Simulation summary

[DFT-PBE] rutile-type ferrous fluoride (remark: not the ground state): net magnetic moment μ = 1.33 μ_B/atom; vs expt.: FeF2 (amorphous): saturation moment per atom = 1.3 μB (film, approximate; saturated at high field, below 21 K, magnetization)
[DFT-PBEsol] PdNi3 (space group Fm-3m), at p = 2.5 GPa: net magnetic moment μ = 0.48 μ_B/atom; vs expt.: Ni0.75Pd0.25 (alloy, Fm-3m) at ambient pressure: saturation moment per atom = 0.59 μB
[rSCAN] CoRh (space group P-6m2), biaxial ε_∥ = -2.4%, (10-10) plane: net magnetic moment μ = 1.34 μ_B/atom
[DFT (r2SCAN)] LiAg3Ir2O6 (space group C2/m), -1% uniaxial strain along [010]: net magnetic moment μ = 0.17 μ_B/atom